First-principles data

Crystal; Symmetry; Theory; Result; observed
SrGeSeS; P21/c; HSE06; computed direct gap E_g^dir 2.40 eV; -
rhombohedral Y2SiCl2; R-3m; HSE06; computed direct gap E_g^dir 0.86 eV; -
Rb2W4O13; P2; HSE06; "computed direct gap E_g^dir 3.97 eV; computed band gap in the presence of spin-orbit coupling 3.28 eV"; -
rhombohedral LaOI; R-3m; HSE06; computed direct gap E_g^dir 3.70 eV; LaOI (P4/nmm): band gap = 4.82 eV (powder, diffuse reflectance)
KCd(CO3)F; P-6m2; HSE06; computed direct gap E_g^dir 3.84 eV; optical gap = 5.46 eV (powder, UV-vis diffuse reflectance)
triclinic SiHClF6; P1; HSE06; computed direct gap E_g^dir 5.30 eV; -
SiO2; I-42d; HSE06; computed direct gap E_g^dir 7.83 eV; SiO2 (P42/mnm): optical gap = 8.75 eV (single crystal, 290 K, optical absorption threshold)
alpha-Si3N4; P31c; HSE06; computed direct gap E_g^dir 6.20 eV; optical gap = 5.6 eV (powder, diffuse reflectance edge)
tetragonal AuAlS2; I-42d; vdW-DF-cx; computed direct gap E_g^dir 0.80 eV; -
K2CdSiTe4; C2; HSE06; computed direct gap E_g^dir 2.38 eV; -
monoclinic Rb3BN2; C2/c; HSE06; computed direct gap E_g^dir 2.69 eV; -
KNaCd2P2; Pmma; r2SCAN+rVV10; computed direct gap E_g^dir 0.70 eV; -
trigonal SrPb2Sb2; P-3m1; HSE06; "computed direct gap E_g^dir 0.15 eV; density 6.73 g/cc"; -
trigonal CaRe2O8; P-3m1; HSE06; "computed direct gap E_g^dir 5.96 eV; density 3.98 g/cc"; CaRe2O8 (phase not stated): density = 4.94 g/cm³
monoclinic NiP8; C2/m; HSE06; computed direct gap E_g^dir 1.35 eV; -
rhombohedral MgGa4N4; R3m; HSE06; "computed direct gap E_g^dir 2.56 eV; density 5.73 g/cc; formation energy with respect to competing phases 59 meV/atom"; -